* Ca3Cu2O4Cl2 (I4/mmm, no. 139), ε_biax = +1% in the (001) plane, all other strains zero: GGA-PBEsol computed bandgap 0.00 eV; vs measured: unstrained Ca3Cu2O4Cl2 (I4/mmm): band gap = 1.4 eV (single crystal, 77 K, scanning tunnelling spectroscopy)
* ordered Ge0.25Si0.75O2 (Immm, no. 71), 8 GPa: GW (G₀W₀@PBE) computed bandgap 7.02 eV
* Li3CuO3 (P4_2/mnm, no. 136), (001) plane strained biaxially by -1.5%: GGA-PBE (remark: doubtful) computed bandgap 1.10 eV; vs measured: Li3CuO3 (phase not stated): band gap = 0.88 eV (298 K, n-type)
* Hf2Zr5CN6 (Cm), +2.4% biaxial strain in the (001) plane: GGA-PBEsol computed bandgap 0.00 eV
* ordered Ge0.5Si0.5O2 (C2, no. 5), uniaxial [001] strain of -1.5%, laterally clamped: HSE06@PBE computed bandgap 6.06 eV
* half-Heusler HfPtGe (F-43m): GW (G₀W₀@PBE) computed bandgap 1.48 eV
* gallium(III) oxide (R-3, no. 148), uniaxial [0001] strain of +2.4%, laterally clamped: PBE0@PBE computed bandgap 4.95 eV; vs measured: unstrained Ga2O3 (monoclinic, C2/m): band gap = 4.9 eV
* orthorhombic magnesium metasilicate perovskite: DFT-LDA computed bandgap 5.82 eV; vs measured: MgSiO3 (enstatite, Pbca): band gap = 8.8 eV (300 K, normal-incidence specular reflectance)
* sulfur (P3_221, no. 154), uniaxial [1-100] strain of +1.5%: r2SCAN+D3(BJ) computed bandgap 1.93 eV; vs measured: unstrained S (Fddd): band gap = 2.5 eV
* Na9Ga4 (Cmcm, no. 63): r2SCAN+D4 computed bandgap 0.00 eV
* LiPbTiH6 (I-4m2, no. 119): rSCAN computed bandgap 0.00 eV
* InAl7 (P4/mmm): r2SCAN meta-GGA computed bandgap 0.00 eV